Computed values

formula, space group, experiment, method, lattice constant a [angstrom], b-axis length [angstrom], c-axis lattice parameter [angstrom], crystallographic angle β [deg]
S3 Ti1, P2_1/m, "a = 4.973, b = 3.405, c = 8.815 Å (powder XRD at room temperature, on the paper's own axes)", r2SCAN+D3, 4.979, 3.396, 8.781, 97.34